Compound & Symmetry & System & Theory & Remark & Result & measured \\
\hline
hexagonal zirconium(II) oxide & - & - & DFT-r2SCAN & - & N(E) within ~0.4 eV of E$_F$ 0.053 states/eV per atom & - \\
CsCoCl$_3$ (cesium trichlorocobaltate(II)) & No. 194 & - & DFT-r2SCAN & - & N(E) within ~0.4 eV of E$_F$ 0.154 states/eV per atom; spin polarisation in the vicinity of the Fermi level -92.96 %; maximum spin magnetic moment on a single atom 2.587 μB & ordered moment = 3.11 μB (for Co, extrapolated to 0 K, by neutron diffraction, on a single crystal) \\
W-Pt-Cu compound WPt$_9$Cu$_2$ & No. 123 & neutral copper on the platinum site (site 3 of 4), 48 atoms per supercell & HISS & - & N(E) within ~0.4 eV of E$_F$ 0.548 states/eV per atom & - \\
hafnium zirconium oxide Hf$_2$Zr$_2$O & No. 123 & neutral hafnium vacancy (14-fold site), 40 atoms per supercell & DFT-HSE06 & - & N(E) within ~0.4 eV of E$_F$ 0.625 states/eV per atom & - \\
calcium copper platinum germanide Ca$_2$Cu$_4$PtGe$_3$ & No. 21 & arsenic incorporated on the germanium sublattice (4-fold site), 1 of 9 replaced & DFT-PBEsol & - & N(E) within ~0.4 eV of E$_F$ 0.394 states/eV per atom & - \\
Hf2TiSi2 & P4/mbm & neutral Ti vacancy, 30-atom cell & vdW-DF2 & - & N(E) within ~0.4 eV of E$_F$ 0.745 states/eV per atom & - \\
Pd-Ni-Ag-Sn compound Pd$_3$Ni$_3$Ag$_2$Sn$_4$ & No. 10 & - & r2SCAN+rVV10 & - & N(E) within ~0.4 eV of E$_F$ 0.356 states/eV per atom & - \\
magnesium silver gold oxide Mg$_2$AgAuO$_4$ & No. 65 & - & DFT-PBEsol & - & N(E) within ~0.4 eV of E$_F$ 0.293 states/eV per atom; Voigt–Reuss–Hill shear modulus 53.84 GPa; isotropic Young's modulus in the Voigt–Reuss–Hill (VRH) scheme 143.3 GPa; highest Γ-point phonon frequency of the simulation cell 650.6 1/cm; Poisson's ratio (Voigt–Reuss–Hill average) 0.330; polycrystalline longitudinal sound velocity 5.372 km/s & - \\
LiNi2P2 & I4/mmm & Al substituting for Li, 1 in 5 & r2SCAN+SOC & - & N(E) within ~0.4 eV of E$_F$ 0.453 states/eV per atom & - \\
yttrium zirconium nitride Y$_2$ZrN$_3$ & No. 139 & lanthanum incorporated on the yttrium sublattice, 1 of 10 replaced & DFT-PBEsol & - & N(E) within ~0.4 eV of E$_F$ 0.193 states/eV per atom & - \\
Ti$_8$C$_3$P$_2$N$_3$ & No. 164 & sulfur incorporated on the phosphorus sublattice, S doping level: 25% & DFT-HSE06 & - & N(E) within ~0.4 eV of E$_F$ 0.231 states/eV per atom & - \\
Ta2W2S7Te & P3m1 & Bi substituting for S (site 5 of 7), 1 in 21 & rVV10 & - & N(E) within ~0.4 eV of E$_F$ 0.358 states/eV per atom & - \\
vanadium palladium arsenide VPd$_5$As & No. 123 & - & DFT-HSE06 & doubtful: the cell isn't fully relaxed & N(E) within ~0.4 eV of E$_F$ 0.273 states/eV per atom; spin polarisation in the vicinity of the Fermi level 40.54 %; maximum spin magnetic moment on a single atom 2.203 μB & - \\
niobium tungsten sulfide NbWS$_4$ & No. 1 & neutral niobium vacancy, 36 atoms per supercell & HSE06+D3(BJ) & - & N(E) within ~0.4 eV of E$_F$ 0.380 states/eV per atom & - \\
Ti-Mo-Au-Al compound TiMoAuAl & No. 47 & hafnium incorporated on the titanium sublattice, 1 of 8 replaced & DFT-HSE06 & - & N(E) within ~0.4 eV of E$_F$ 0.433 states/eV per atom & - \\
vanadium aluminium carbide MAX phase & No. 194 & oxygen incorporated on the carbon sublattice, 1 of 8 replaced & DFT-PBEsol & - & N(E) within ~0.4 eV of E$_F$ 0.567 states/eV per atom & - \\
strontium lanthanum aluminum oxide SrLa$_2$AlO & No. 10 & nitrogen incorporated on the oxygen sublattice, 1 of 6 replaced & r2SCAN+D4 & - & N(E) within ~0.4 eV of E$_F$ 0.461 states/eV per atom & - \\
Si6CSn3Ge2 & C2 & - & WC & - & N(E) within ~0.4 eV of E$_F$ 0.103 states/eV per atom & - \\
In$_8$N$_3$Sb$_5$ & No. 8 & neutral indium vacancy (site 1 of 8), 48 atoms per supercell & DFT-HSE06 & - & N(E) within ~0.4 eV of E$_F$ 0.219 states/eV per atom & - \\
lanthanum iridium copper arsenide La$_2$Ir$_4$CuAs$_3$ & No. 115 & neutral arsenic vacancy (4-fold site), 40 atoms per supercell & DFT-HSE06 & - & N(E) within ~0.4 eV of E$_F$ 0.306 states/eV per atom & - \\
Ba-Sr-Mg compound Ba$_2$SrMg & No. 99 & - & DFT-PBEsol & - & N(E) within ~0.4 eV of E$_F$ 1.353 states/eV per atom & - \\
Y-Ir-Rh-Zn compound Y$_3$Ir$_2$RhZn$_3$ & No. 189 & - & WC & - & N(E) within ~0.4 eV of E$_F$ 0.497 states/eV per atom & - \\
Si$_7$C & No. 8 & gallium incorporated on the carbon sublattice (site 2 of 2), 1 of 4 replaced & DFT-HSE06 & - & N(E) within ~0.4 eV of E$_F$ 0.117 states/eV per atom & - \\
Cu$_2$Zr$_2$GeSiP$_2$ & No. 115 & - & DFT (LDA) & - & N(E) within ~0.4 eV of E$_F$ 0.176 states/eV per atom & - \\